DFT results

DFT (PBEsol) gives a neutral O interstitial in wurtzite ZnTe in P63mc (36-atom cell) a maximum atomic displacement in the host lattice of 0.473 Å. DFT (PBEsol) predicts that a fluorite-type CoSi$_{2}$(111) slab in Fm-3m (18.4-Å-thick slab) has a nearest-neighbor distance averaged over all atoms of 2.298 Å, a slab thickness between the outermost nuclei of 16.79 Å and a min. internuclear distance of 2.278 Å. Measurements on In0.5Ga0.5N (alloy, wurtzite, P63mc) find a band gap of 1.75 eV (film, 295 K, optical absorption). HSE06@PBE gives a trigonal ordered In$_{0.5}$Ga$_{0.5}$N(11-20) slab in P3m1 (10.1-Å-thick slab) a calculated direct band gap of 1.663 eV. PBE+D3(BJ) gives an ultrathin sheet of trigonal MoSeTe in P-3m1 (1 layer thick) a calculated bandgap of 1.36 eV. In experiments on TaC (Fm-3m), the work function is 3.8 eV. r2SCAN meta-GGA predicts that a zincblende TaC(110) slab (10.2-Å-thick slab) has a work function φ of 3.99 eV. DFT-LDA predicts that a slab model of the (110) surface of RuFe (approximately 8 Å thick, with Ni on the outermost Ru sites) has an average DOS within approximately ±0.2 eV of the Fermi level of 1.471 states/eV per atom, a spin polarization ratio near the Fermi energy of -30.97 % and a maximum spin magnetic moment on a single atom of 2.971 μ_B. Experimentally, TiO2 (phase not stated) has an electron affinity of 4 eV. vdW-DF-cx predicts that the (100) facet of TiO$_{2}$(B) in C2/m (17.5-Å-thick slab) (remark: doubtful: a label or description may not fit the structure that was computed) has an electron affinity of 4.18 eV. DFT (PBE) predicts that a 3C-SiC(110) slab (hydrogen-terminated film, 6.2 Å thick) has an electron affinity of 2.67 eV.